Simulation summary

r²SCAN+rVV10 gives Mo₂Re₂S₅Se₃ (#6) (shear strain of +4.5% between the [010] and [001] directions) (remark: doubtful: the cells may differ in a second way, such as a distortion that only some of them made, so their differences needn't come from the stated change) a mean density of states in a window of roughly ±0.4 eV centred on EF of 0.449 states/eV per atom.
HSE06@PBE predicts that Ba₂LaSbO₆ (#148) has a theoretical band gap Eg of 6.0 eV.
PET-OMat-S (machine-learned potential) predicts that FePdNi2 (Pmm2) has a wavenumber of the lowest-lying optical phonon at the Brillouin zone centre (negative if imaginary) of 118.4 cm^-1.
DFT (PBEsol) gives Fe₇Co (#229) a mean density of states in a window of roughly ±0.2 eV centred on EF of 0.849 states/eV per atom, a degree of spin polarisation around EF of 28.71 % and a largest local magnetic moment (spin contribution) of 2.355 Bohr magnetons.
HSE06@PBE gives K2SnBr6 (P4/mnc) a theoretical lowest direct bandgap of 2.639 eV.
HSE06@PBE gives MgCdZnO₃ (#156) (ε_[0001] = +3%, uniaxial) a theoretical band gap Eg of 1.9 eV.
PBE+D3(BJ) gives In₃GaSe₃S (#156) a heat of formation of -0.5 eV per atom.
DFT (LDA) predicts that YScN2 (P-1) (remark: doubtful: it includes the strain energy of another functional's geometry) has a heat of formation of -2.2 eV per atom.
DFT (PBEsol) predicts that ordered Ge₀.₅Si₂.₅N₄ (#6) ((001)-plane biaxial strain: -3%) has an a-axis length of 7.448 Å, a b of 2.851 Å, a lattice constant c of 7.780 Å, a D_calc of 3.722 g/cm³, an average nearest-neighbor distance of 1.722 Å and a smallest first-neighbour distance of nitrogen of 1.705 Å.
rVV10 predicts that MnCoNiSi (#216) has a heat of formation of -0.3 eV per atom.
DFT (PBEsol) gives Ni4SiGe3 (Pm) (-0.8% biaxial strain in the (100) plane) a mean atomic volume of 13 Å³/atom.
MACE-MPA-0 (machine-learned potential) gives RuIrO₄ (#14) a bulk modulus of 270 GPa.
SevenNet-l3i5 (machine-learned potential) predicts that LaYSc2O6 (P3m1) has a heat of formation of -3.4 eV per atom.
DFT (PBEsol) gives BaMgS₂ (#166) a heat of formation of -1.7 eV per atom.
DFT (r2SCAN) predicts that Pb₃Ti₂S₇ (#139) (remark: doubtful: it includes the strain energy of another functional's geometry) has a heat of formation of -0.9 eV per atom.
DFT (r2SCAN) predicts that WGePt (#38) has a mean atomic volume of 16 Å³/atom.
DFT (PBEsol) predicts that ordered InP₀.₅As₀.₅ (#115) (under an applied pressure of 4 GPa) has a theoretical lowest direct bandgap of 0.150 eV.
DFT (PBE) predicts that Pd₂CuSn (#187) (same cell size and shape as Au₂CuSn) has a mean density of states in a window of roughly ±0.2 eV centred on EF of 0.555 states/eV per atom and an average band velocity magnitude at EF of 5.387 10⁵ m/s.
DFT (PBE) predicts that ordered Sn₃P₀.₅As₁.₅ (#166) (remark: doubtful) has a mean density of states in a window of roughly ±0.2 eV centred on EF of 0.277 states/eV per atom.
DFT (PBEsol) gives ZrMnSi2 (Pmn21) a mean density of states in a window of roughly ±0.2 eV centred on EF of 0.423 states/eV per atom, a degree of spin polarisation around EF of 48.16 % and a largest local magnetic moment (spin contribution) of 1.103 Bohr magnetons.
r²SCAN+rVV10 predicts that BaSn₃O₄ (#8) has a hole effective mass mh* harmonically averaged over directions of 1.353 m₀.
WC gives LiBeAs (#129) a G_VRH of 38.95 GPa, a modulus of elasticity (Hill average) of 96.88 GPa, an elastic stiffness c11 of 170.6 GPa, an elastic stiffness c12 of 5.43 GPa and an elastic stiffness c13 of 26.06 GPa.
DFT (LDA) gives CoCu (#187) (ε_[112̄0] = +1%, uniaxial) a theoretical band gap Eg of 0.0 eV.
DFT (LDA) gives tantalum(V) oxide (#65) ((010)-plane biaxial strain: -0.5%) a mean atomic volume of 14 Å³/atom. When unstrained Ta2O5 (Pmmm) is measured, the volume is 12.73 Å³/atom (diffraction).
DFT (PBEsol) gives La₂ScAlO₆ (#87) ((001)-plane biaxial strain: +2%) a mean atomic volume of 12 Å³/atom.
PBE0@PBE predicts that SnC₃ (#115) (ε_[001] = -0.8%, uniaxial) has a theoretical band gap Eg of 1.9 eV.
MACE-MPA-0 (machine-learned potential) gives scandium orthoniobate (#65) (ε_[100] = -0.75%, uniaxial) a strain energy Es of 0.844 meV/atom and an axial stress under uniaxial loading (tensile positive) of -2.925 GPa.
DFT (r2SCAN) predicts that Zr₃CoNi₄Si₄ (#6) has a heat of formation of -0.7 eV per atom.
DFT (PBEsol) gives ordered Mg₀.₅Cd₀.₅Te (#156) a bulk modulus of 40 GPa.
HSE06@PBE predicts that 1T-stannic sulfide (ε_[112̄0] = -3%, uniaxial) has a theoretical lowest direct bandgap of 2.683 eV. In experiments on unstrained SnS2 (CdI2 type (C6), P-3m1), the smallest direct gap is 2.88 eV (direct transition, optical absorption).
DFT (PBEsol) gives an atomically thin sheet of VSSe a vacuum work function of 5.3 eV.
DFT (PBEsol) predicts that Li₂Si (#166) (ε_[0001] = -1%, uniaxial) has an a-axis length of 4.339 Å, a lattice constant c of 18.21 Å, a D_calc of 1.408 g/cm³, an average nearest-neighbor distance of 2.493 Å, a smallest first-neighbour distance of lithium of 2.603 Å and a longest Li bond length in the first coordination shell of 3.147 Å. Experimentally, unstrained Li2Si (C2/m) has a density of 1.364 g/cm³.